DFT results

* alpha-quartz silica [P3221], (0001) biaxial strain, ε = +0.5%: DFT (PBEsol) a-axis length 4.973 Å, c-axis length 5.437 Å, ρ_calc 2.570 g/cm³, mean NN distance 1.621 Å, minimum first-shell coordination distance d_min of Si 1.621 Å, first-shell Si bond distance (max.) 1.624 Å [experiment: unstrained SiO2 (α-quartz, P3121): density 2.6 g/cm³ (single crystal); unstrained SiO2 (α-quartz, P3221): a = 4.914, c = 5.405 Å]
* GeSiN2O [Cm], -0.8% biaxial strain in the (100) plane: DFT (PBE) a-axis length 5.709 Å, cell length b 9.126 Å, c-axis length 5.010 Å, ρ_calc 3.683 g/cm³, mean NN distance 1.727 Å, first-shell Ge bond distance (max.) 1.855 Å
* Sc2TaNbRu4Si4 [Pm]: DFT (PBE) a-axis length 6.324 Å, cell length b 4.011 Å, c-axis length 7.287 Å, ρ_calc 7.909 g/cm³, mean NN distance 2.535 Å, β angle of the conventional unit cell 90.03 °
* monoclinic tungsten diphosphide: DFT (r2SCAN) a-axis length 8.483 Å, cell length b 3.190 Å, c-axis length 7.476 Å, ρ_calc 9.253 g/cm³, mean NN distance 2.386 Å, β angle of the conventional unit cell 119.3 ° [experiment: a = 8.49, b = 3.162, c = 7.456 Å (alpha, monoclinic OsGe2-type, single crystal, single-crystal X-ray diffraction, on the paper's own axes), density 9.3 g/cm³ (α)]
* MoS3 (molybdenum trisulfide), two-dimensional structure, uniaxially strained by +0.75% along a shortest lattice vector: DFT (PBE) a-axis length 4.464 Å, mean NN distance 2.196 Å, minimum first-shell coordination distance d_min of S 2.114 Å, first-shell S bond distance (max.) 2.855 Å
* InGaP2 [Pmn21], ε_[100] = +2%, uniaxial: DFT (PBEsol) a-axis length 4.069 Å, cell length b 8.018 Å, c-axis length 5.594 Å, ρ_calc 4.486 g/cm³, mean NN distance 2.399 Å, minimum first-shell coordination distance d_min of In 2.526 Å
* Au4NF [P-43m]: DFT (PBEsol) (remark: doubtful) a-axis length 4.775 Å, mean NN distance 2.000 Å
* FeIr [R-3m]: DFT (PBEsol) a-axis length 2.651 Å, c-axis length 12.62 Å, ρ_calc 16.08 g/cm³, mean NN distance 2.602 Å, minimum first-shell coordination distance d_min of Fe 2.602 Å, first-shell Fe bond distance (max.) 2.651 Å
* hexagonal molybdenum ditelluride, ε_[1-100] = +1.2%, uniaxial: rVV10 a-axis length 3.628 Å, c-axis length 14.19 Å, ρ_calc 7.264 g/cm³, mean NN distance 2.765 Å, minimum first-shell coordination distance d_min of Mo 2.765 Å, first-shell Mo bond distance (max.) 2.775 Å [experiment: unstrained MoTe2 (2H, P63/mmc): a = 3.517 Å; unstrained MoTe2 (P63/mmc): density 7.7 g/cm³]
* IrPt3Ge2Si2 [Pm], (001) biaxial strain, ε = +1%: DFT (PBE) a-axis length 5.666 Å, cell length b 3.707 Å, c-axis length 6.101 Å, ρ_calc 12.69 g/cm³, mean NN distance 2.450 Å, minimum first-shell coordination distance d_min of Pt 2.397 Å
* PdAuSn8 [C222], (010) biaxial strain, ε = +0.8%: DFT (PBEsol) a-axis length 6.507 Å, cell length b 11.40 Å, c-axis length 6.539 Å, ρ_calc 8.578 g/cm³, mean NN distance 2.798 Å, minimum first-shell coordination distance d_min of Sn 2.784 Å
* Mo4S3Te5 [Cm], ε_[010] = -3.6%, uniaxial: r2SCAN+rVV10 a-axis length 28.45 Å, cell length b 3.276 Å, c-axis length 5.916 Å, ρ_calc 6.847 g/cm³, mean NN distance 2.527 Å, minimum first-shell coordination distance d_min of Te 2.685 Å
* WMoS2Te2, two-dimensional structure: DFT (r2SCAN) a-axis length 3.379 Å, cell length b 5.798 Å, mean NN distance 2.507 Å, vertical distance between the top and bottom atoms 3.671 Å, minimum first-shell coordination distance d_min of W 2.390 Å, first-shell W bond distance (max.) 2.390 Å
* Ba3HfTi2O9 [P4/mmm]: DFT (PBE) a-axis length 4.095 Å, c-axis length 12.19 Å, ρ_calc 6.746 g/cm³, mean NN distance 2.182 Å, minimum first-shell coordination distance d_min of Hf 2.047 Å, first-shell Hf bond distance (max.) 2.133 Å
* VSnAs2Cl2 [P2/m], at a pressure of 2 GPa: rVV10 a-axis length 5.536 Å, cell length b 3.250 Å, c-axis length 7.733 Å, ρ_calc 4.931 g/cm³, mean NN distance 2.463 Å, minimum first-shell coordination distance d_min of As 2.423 Å
* WMoO6 [Imma], -1.5% biaxial strain in the (001) plane: DFT (r2SCAN) a-axis length 7.374 Å, cell length b 7.375 Å, c-axis length 8.198 Å, ρ_calc 5.598 g/cm³, mean NN distance 1.799 Å, minimum first-shell coordination distance d_min of W 1.733 Å
* ZrMoN2 [P-3m1]: DFT (PBEsol) a-axis length 2.933 Å, c-axis length 5.797 Å, ρ_calc 8.274 g/cm³, mean NN distance 2.204 Å, minimum first-shell coordination distance d_min of N 2.179 Å, first-shell N bond distance (max.) 2.280 Å
* CrF2 (chromium(II) fluoride) [P21/c], (100) biaxial strain, ε = -1.2%: PBE+D3(BJ) a-axis length 3.624 Å, cell length b 4.615 Å, c-axis length 5.446 Å, ρ_calc 3.787 g/cm³, mean NN distance 1.974 Å, minimum first-shell coordination distance d_min of F 1.974 Å [experiment: CrF2 (P21/c): a = 3.505 Å (diffraction cell quoted from ICSD 31827, on the paper's own axes); unstrained CrF2 (monoclinic, P21/c): density 3.79 g/cm³]
* Pb3PSb [P2], Pmm2 atomic arrangement: DFT (PBEsol) a-axis length 4.417 Å, cell length b 6.805 Å, c-axis length 5.599 Å, ρ_calc 7.640 g/cm³, mean NN distance 2.923 Å
* KLaTi2O6 [P4/mmm]: DFT (PBEsol) a-axis length 5.521 Å, c-axis length 3.873 Å, ρ_calc 5.201 g/cm³, mean NN distance 2.100 Å
* InBi3Te3 [R3m]: PBE+D3(BJ) a-axis length 4.310 Å, c-axis length 41.94 Å, ρ_calc 8.302 g/cm³, mean NN distance 3.097 Å, minimum first-shell coordination distance d_min of In 3.010 Å, first-shell In bond distance (max.) 3.221 Å
* Li2AuAgCd4 [R3m]: DFT (PBE) a-axis length 4.730 Å, c-axis length 23.26 Å, ρ_calc 8.492 g/cm³, mean NN distance 2.855 Å
* CsCl-type ZrRu: DFT (r2SCAN) a-axis length 3.261 Å, ρ_calc 9.208 g/cm³, mean NN distance 2.824 Å [experiment: a = 3.253 Å (diffraction)]
* FeB-type TiSi [Pnma]: DFT (r2SCAN) a-axis length 6.509 Å, cell length b 3.634 Å, c-axis length 4.992 Å, ρ_calc 4.273 g/cm³, mean NN distance 2.477 Å, minimum first-shell coordination distance d_min of Ti 2.563 Å [experiment: a = 6.55, b = 3.64, c = 4.99 Å (published cell of synthetic TiSi, on the paper's own axes), density 4.34 g/cm³ (FeB type)]